First-principles data

Formula; Symmetry; Case; Functional; Result; measured
trigonal Al₂TeO₆; P3̄1m; biaxial ε_∥ = -1.5%, (112̄0) plane; DFT-HSE06; "calculated smallest direct gap 3.989 eV; hole mass (harmonic mean over directions) 0.981 m_e; energy relative to the unstrained cell 7.300 meV/atom; mean in-plane stress, positive in tension -8.326 GPa"; -
rhombohedral PbSrO₃; R3̄c; -; HISS; calculated smallest direct gap 1.766 eV; PbSrO3 (Pnma): band gap 1.76 eV (optical)
alpha-Zn₃P₂; -; -; DFT (LDA); calculated smallest direct gap 0.224 eV; band gap 1.5 eV
AuHg2InS4; Pmn21; -; r²SCANh+SOC; calculated smallest direct gap 1.702 eV; -
monoclinic Ge₂ZrF₈; C2/m; ε = +1% along [010], all other strain components zero; r²SCAN+rVV10; calculated smallest direct gap 4.745 eV; -
cubic Sr₂NH; Fd3̄m; -; DFT-PBEsol; calculated smallest direct gap 1.592 eV; -
tetragonal Ga₅H₉; I4mm; under 1 GPa pressure; HSE06+D3; "calculated smallest direct gap 3.223 eV; median energy of the optical transitions 6.192 eV"; -
trigonal ZrCaSeO₆; P312; at the lattice parameters of CaZrTeO₆; DD-r²SCANH; calculated smallest direct gap 4.575 eV; -
monoclinic Nb₄SrBaO₁₂; P2/m; -; DFT-HSE06; calculated smallest direct gap 4.552 eV; Ba0.5Sr0.5Nb2O6 (alloy, P4bm): smallest direct gap 4.4 eV (photoelectrolysis quantum efficiency)
hexagonal HgCsNO₃Cl₂; P6₃/mmc; biaxial ε_∥ = +1%, (101̄0) plane; DFT-HSE06; "calculated smallest direct gap 4.621 eV; energy relative to the unstrained cell 0.084 meV/atom; mean in-plane stress, positive in tension 0.128 GPa"; unstrained HgCsNO3Cl2 (P63/mmc): band gap 3.1 eV
tetragonal Sr₂Cs₂AsSb; P4mm; -; M06-2X; calculated smallest direct gap 3.564 eV; -
wurtzite MgTe; -; -; WC; calculated smallest direct gap 2.376 eV; band gap 3.49 eV (β, wurtzite, direct)
triclinic C₃H₅NTe₂; P1̄; -; HSE06+D3(BJ); "calculated smallest direct gap 2.784 eV; shear modulus (Hill average) 4.73 GPa; Young's modulus (Hill average) 12.32 GPa; Poisson's ratio (Hill average) 0.303"; -
triclinic CuLiMgSiSTe₃; P1; -; evGW@r²SCAN; "calculated smallest direct gap 2.370 eV; median energy of the optical transitions 6.006 eV"; -
trigonal IrLi₂KH₆; P3̄m1; -; rSCAN; calculated smallest direct gap 3.188 eV; -
orthorhombic SnSi₃O₈; Cmmm; -; DFT (LDA); calculated smallest direct gap 3.339 eV; -